{"compound": "ordered Sn0.25Si0.75", "space_group": "P-4m2, tetragonal", "system": "on the lattice of GeSi3", "method": "GGA-PBEsol", "remark": "doubtful", "density of states N(E) averaged over approximately E_F ± 0.2 eV [states/eV per atom]": 0.034}
{"compound": "GePbCSn", "space_group": "P-4m2, tetragonal", "system": "-2.4% biaxial strain in the (001) plane", "method": "PBE+D3(BJ)", "remark": "doubtful", "density of states N(E) averaged over approximately E_F ± 0.2 eV [states/eV per atom]": 0.231, "E_strained − E_unstrained [meV atom⁻¹]": 6.554}
{"compound": "V2HfO6", "space_group": "C222, orthorhombic", "system": "-3% biaxial strain in the (100) plane, other dimensions held", "method": "GGA-PBE", "density of states N(E) averaged over approximately E_F ± 0.2 eV [states/eV per atom]": 0.240, "spin polarisation near the Fermi level [%]": 94.95, "maximum site-projected spin moment [μ_B]": 0.932, "E_strained − E_unstrained [meV atom⁻¹]": 20.68, "mean in-plane normal stress in the tension-positive convention [GPa]": -5.212}
{"compound": "hcp Ir", "space_group": "P63/mmc, hexagonal", "method": "LDA", "density of states N(E) averaged over approximately E_F ± 0.2 eV [states/eV per atom]": 1.149, "average Fermi velocity [10⁵ m/s]": 5.410}
{"compound": "Heusler Rh2MnGe", "method": "RPBE", "density of states N(E) averaged over approximately E_F ± 0.2 eV [states/eV per atom]": 0.490, "average Fermi velocity [10⁵ m/s]": 3.949, "spin polarisation near the Fermi level [%]": 13.05, "maximum site-projected spin moment [μ_B]": 3.678}
{"compound": "Fe2BiTiO6", "space_group": "R3, rhombohedral", "system": "at 6 GPa", "method": "LDA", "remark": "not the ground state", "density of states N(E) averaged over approximately E_F ± 0.2 eV [states/eV per atom]": 0.846, "spin polarisation near the Fermi level [%]": -50.18, "maximum site-projected spin moment [μ_B]": 3.528}
{"compound": "bcc Fe", "space_group": "Im-3m, cubic", "method": "GGA-PBE", "density of states N(E) averaged over approximately E_F ± 0.2 eV [states/eV per atom]": 0.955, "average Fermi velocity [10⁵ m/s]": 3.901, "spin polarisation near the Fermi level [%]": 41.09, "maximum site-projected spin moment [μ_B]": 2.297, "measured": "ordered moment = 2.2 μB (for Fe, neutron scattering)"}
{"compound": "NaCl-type WN", "method": "GGA-PBEsol", "density of states N(E) averaged over approximately E_F ± 0.2 eV [states/eV per atom]": 0.630, "average Fermi velocity [10⁵ m/s]": 8.432, "energy relative to wurtzite [meV atom⁻¹]": 334.8}
{"compound": "VTaBe2C2", "space_group": "P-6m2, hexagonal", "method": "GGA-PBE", "density of states N(E) averaged over approximately E_F ± 0.2 eV [states/eV per atom]": 0.457}
{"compound": "L10-ordered PtFe", "system": "at 10 GPa", "method": "r²SCAN", "density of states N(E) averaged over approximately E_F ± 0.2 eV [states/eV per atom]": 0.577, "average Fermi velocity [10⁵ m/s]": 5.621, "spin polarisation near the Fermi level [%]": -51.20, "maximum site-projected spin moment [μ_B]": 3.182, "measured": "PtFe (P4/mmm): ordered moment = 2.8 μB (for Fe, by neutron diffraction, on a bulk sample)"}
{"compound": "Sn2Au3Ni3", "space_group": "Pm, monoclinic", "method": "r²SCAN", "density of states N(E) averaged over approximately E_F ± 0.2 eV [states/eV per atom]": 0.453}
{"compound": "Tl2Ru", "space_group": "I41/amd, tetragonal", "method": "WC", "density of states N(E) averaged over approximately E_F ± 0.2 eV [states/eV per atom]": 0.675}
{"compound": "RhCu2Al", "space_group": "P4/mmm", "method": "WC", "density of states N(E) averaged over approximately E_F ± 0.2 eV [states/eV per atom]": 0.250, "average Fermi velocity [10⁵ m/s]": 6.274}
{"compound": "Al2AsBi", "space_group": "R3m, rhombohedral", "system": "on the lattice of Al2SbBi", "method": "GGA-PBEsol", "remark": "doubtful", "density of states N(E) averaged over approximately E_F ± 0.2 eV [states/eV per atom]": 0.039}
{"compound": "AgGaOTe", "space_group": "R3m", "method": "r²SCAN", "density of states N(E) averaged over approximately E_F ± 0.2 eV [states/eV per atom]": 0.293}
{"compound": "TaSiCSn", "space_group": "P3m1, trigonal", "method": "GGA-PBE", "density of states N(E) averaged over approximately E_F ± 0.2 eV [states/eV per atom]": 0.729}
{"compound": "ordered Ta0.5Nb0.5N", "space_group": "P-6m2, hexagonal", "system": "+3% biaxial strain in the (11-20) plane", "method": "GGA-PBEsol", "density of states N(E) averaged over approximately E_F ± 0.2 eV [states/eV per atom]": 0.189, "average Fermi velocity [10⁵ m/s]": 3.968}
{"compound": "FePt3", "space_group": "Cmmm, orthorhombic", "system": "+4.5% biaxial strain in the (001) plane", "method": "GGA-PBEsol", "density of states N(E) averaged over approximately E_F ± 0.2 eV [states/eV per atom]": 1.071, "spin polarisation near the Fermi level [%]": -36.31, "maximum site-projected spin moment [μ_B]": 3.162, "E_strained − E_unstrained [meV atom⁻¹]": 76.56, "mean in-plane normal stress in the tension-positive convention [GPa]": 17.79, "measured": "unstrained FePt3 (Pm-3m): ordered moment = 3.3 μB (for Fe, neutron diffraction)"}
{"compound": "YDy", "space_group": "P-6m2, hexagonal", "system": "+2.4% uniaxial strain along [0001]", "method": "LDA", "density of states N(E) averaged over approximately E_F ± 0.2 eV [states/eV per atom]": 5.938, "average Fermi velocity [10⁵ m/s]": 0.756, "spin polarisation near the Fermi level [%]": -72.27, "maximum site-projected spin moment [μ_B]": 4.600, "E_strained − E_unstrained [meV atom⁻¹]": 3.761, "uniaxial stress σ (positive in tension) [GPa]": 1.647}
{"compound": "hcp La", "system": "started as hcp", "method": "rSCAN", "density of states N(E) averaged over approximately E_F ± 0.2 eV [states/eV per atom]": 1.901, "average Fermi velocity [10⁵ m/s]": 3.549, "energy relative to the body-centred cubic (bcc) structure [meV atom⁻¹]": -91.94}
{"compound": "AuNi4Co2Fe", "space_group": "Pmm2, orthorhombic", "system": "+1% biaxial strain in the (100) plane", "method": "GGA-PBEsol", "density of states N(E) averaged over approximately E_F ± 0.2 eV [states/eV per atom]": 1.023, "spin polarisation near the Fermi level [%]": -68.40, "maximum site-projected spin moment [μ_B]": 2.686, "E_strained − E_unstrained [meV atom⁻¹]": 1.610, "mean in-plane normal stress in the tension-positive convention [GPa]": 2.317}
{"compound": "VAsF", "space_group": "P3m1, trigonal", "method": "LDA (VWN)", "density of states N(E) averaged over approximately E_F ± 0.2 eV [states/eV per atom]": 0.623}
{"compound": "ordered Hg0.5Cd0.5Se0.5Te0.5", "space_group": "Amm2, orthorhombic", "system": "on the lattice of HgZnSeTe", "method": "GGA-PBE", "density of states N(E) averaged over approximately E_F ± 0.2 eV [states/eV per atom]": 0.249, "average Fermi velocity [10⁵ m/s]": 6.778}
{"compound": "ordered ZrIn1.5Al1.5", "space_group": "P-4m2, tetragonal", "system": "+3% uniaxial strain along [001]", "method": "GGA-PBE", "density of states N(E) averaged over approximately E_F ± 0.2 eV [states/eV per atom]": 0.530, "E_strained − E_unstrained [meV atom⁻¹]": 2.716, "uniaxial stress σ (positive in tension) [GPa]": 1.504}